Calculated properties

1. InGa2As3 in I-4m2: HSE06 calculated Eg 0.9 eV
2. TaC in P63/mmc: PBE density of electronic states g(E) within roughly 0.2 eV on either side of the Fermi level 0.449 states/eV per atom
3. Fe₂Li₄O₅ in C2/c: PBE+U E_f -1.8 eV per atom
4. Zn₈CdMgSe₁₀ in P3m1: r2SCAN a-axis lattice constant 4.047 Å, unit cell dimension c 33.38 Å, density ρ 5.085 g/cm³, average nearest-neighbour interatomic distance 2.468 Å
5. Zr₃Si₅C₈ in P3m1, uniaxially strained by +2% along [0001]: RPBE orientationally averaged effective hole mass (harmonic average) 0.372 m_e
6. NiPdSi₂ in Pmn2₁: PBEsol (remark: without LO-TO splitting) maximum zone-center phonon frequency (no LO-TO splitting) 436 cm^-1
7. MnBi in P63/mmc, spins alternating (0001) planes: PBE volume per atom 23 Å³ per atom; vs lab value: MnBi (P63/mmc): volume = 24.50 Å³/atom (diffraction)
8. RbLaMnO3 in C2/m: PBE+U maximum local spin moment 4.470 Bohr magnetons